DFT results

| Compound | Symmetry | Functional | Result | experimental value |
|---|---|---|---|---|
| InB3As2Sb2 | P-4m2 | PET-MAD-S 1.6 (machine-learned potential) | elastic constant C44 72.86 GPa; Poisson's ratio (Hill average) 0.223; Vickers hardness (empirical estimate) 9.252 GPa; longitudinal speed of sound in a polycrystal 5.405 km/s; transverse speed of sound in a polycrystal 3.228 km/s; elastic Debye temperature 398.0 K | - |
| Mg3BeS2Te2 | R3m | SCAN | hole mass (harmonic mean over directions) 0.473 m_e | - |
| B6P | R-3m | MVS | calculated band gap 2.76 eV | band gap = 3.35 eV |
| PdO2 | R-3m | r2SCAN+rVV10 | volume 11.4 Å³ per atom | - |